DFT results

HSE06 gives CaAgBi (space group P-6m2) (remark: doubtful: it includes the strain energy of another functional's geometry) a formation energy from the elements of -0.6 eV/atom.
SevenNet-l3i5+D3(BJ) (machine-learned potential) predicts that H8TiN2F6 (space group P-3m1) has a formation energy from the elements of -1.7 eV/atom.
SCAN+rVV10 predicts that Sr2TiOsO6 (space group Fm-3m) has a formation energy from the elements of -2.8 eV/atom.
optPBE-vdW gives Mg4La4BiSb3O2 (space group Amm2) a formation energy from the elements of -1.4 eV/atom.
r²SCAN gives MgAgZn2S4 (space group Ama2) a formation energy from the elements of -0.8 eV/atom.
optB86b-vdW gives carbon bisulfide (CS2) (space group R-3c) (remark: doubtful: it includes the strain energy of another functional's geometry) a formation energy from the elements of 0.2 eV/atom.
GGA-PBEsol gives LaIrGaSi (space group Cmcm) a formation energy from the elements of -0.9 eV/atom.
rVV10 predicts that In3BN2Sb2 (space group Pm) has a formation energy from the elements of 0.0 eV/atom.
r²SCAN+rVV10 predicts that SrMgPF (space group P4/nmm) has a formation energy from the elements of -2.3 eV/atom.
r²SCAN+D3(BJ) predicts that C8H6I2N2 (space group Pca2_1) has a formation energy from the elements of 0.0 eV/atom.
r²SCAN predicts that LaIrSi2 (space group Cmcm) has a formation energy from the elements of -1.0 eV/atom.
HSE06 predicts that 3C-SiC (space group F-43m) (remark: doubtful: it includes the strain energy of another functional's geometry) has a formation energy from the elements of -0.3 eV/atom. As measured, SiC (F-43m) has a formation enthalpy of -65.3 kJ/mol (cubic, beta, 298.15 K).
GGA-PBEsol predicts that CsLaCdSe3 (space group Cmcm) has a formation energy from the elements of -1.4 eV/atom.
AM05 gives Zr2IrAu (space group Pmc2_1) (remark: doubtful: it includes the strain energy of another functional's geometry) a formation energy from the elements of -0.7 eV/atom.
GGA-PBEsol gives Mg3LaY2Ag3 (space group Amm2) a formation energy from the elements of -0.3 eV/atom.
r²SCAN predicts that BaSiN2O8 (space group C2/m) has a formation energy from the elements of -1.1 eV/atom.
rMS-RPBEl predicts that Ta2SnTe6 (space group C2/m) (remark: doubtful: it includes the strain energy of another functional's geometry) has a formation energy from the elements of -0.3 eV/atom.
RPA@r²SCAN predicts that cubic LaCuO3 (remark: doubtful: it includes the strain energy of another functional's geometry) has a formation energy from the elements of -2.1 eV/atom.
PET-OMat-S+D3(BJ) (machine-learned potential) predicts that NpI3 (space group P63/m) (remark: not the ground state) has a formation energy from the elements of -1.1 eV/atom. Experimentally, NpI3 (Cmcm) has a formation enthalpy of -120 kcal/mol (298 K).
r²SCAN predicts that Ba2Ag3Se2Te2 (space group I4/mmm) has a formation energy from the elements of -0.9 eV/atom.
rSCAN predicts that KHg2PSe4 (space group I222) (remark: doubtful: it includes the strain energy of another functional's geometry) has a formation energy from the elements of -0.4 eV/atom.
GGA-PBEsol gives lutetium monosulfide (LuS) (space group P6_3/mmc) a formation energy from the elements of -1.9 eV/atom. When LuS (Fm-3m) is measured, the formation enthalpy is -416.6 kJ/mol (powder, 298 K, Knudsen effusion mass spectrometry with Gibbs-Duhem integration).
r²SCAN+rVV10 gives Ta2MoS4Se2 (space group P-6m2) a formation energy from the elements of -1.1 eV/atom.
MACE-MPA-0 (machine-learned potential) predicts that PdAgCuSe4 (space group Imma) (remark: doubtful: it relaxed to a cell whose proportions differ from the given one's by over 8%) has a formation energy from the elements of -0.1 eV/atom.
HSE06 predicts that HfGa2F8 (space group C2/m) (remark: doubtful: it includes the strain energy of another functional's geometry) has a formation energy from the elements of -3.1 eV/atom.
r²SCAN+rVV10 gives Zr2Pt2Se7Te (space group P3m1) (remark: doubtful: it includes the strain energy of another functional's geometry) a formation energy from the elements of -1.0 eV/atom.
LDA predicts that Sn2VSSe5 (space group P3m1) (remark: doubtful: it includes the strain energy of another functional's geometry) has a formation energy from the elements of -0.4 eV/atom.
LDA gives WMo2O8 (space group P-3m1) (remark: doubtful: it includes the strain energy of another functional's geometry) a formation energy from the elements of -2.3 eV/atom.
r²SCAN gives TaCu3 (space group Pmmn) a formation energy from the elements of 0.1 eV/atom.
BLYP gives ZrTaNi2Si4 (space group P4mm) (remark: doubtful: it includes the strain energy of another functional's geometry) a formation energy from the elements of -0.3 eV/atom.
rVV10 gives Pt2VMo2Se10 (space group P-3m1) a formation energy from the elements of -0.4 eV/atom.
GGA-PBEsol predicts that U2Pt2Sn (space group P4/mbm) has a formation energy from the elements of -0.5 eV/atom.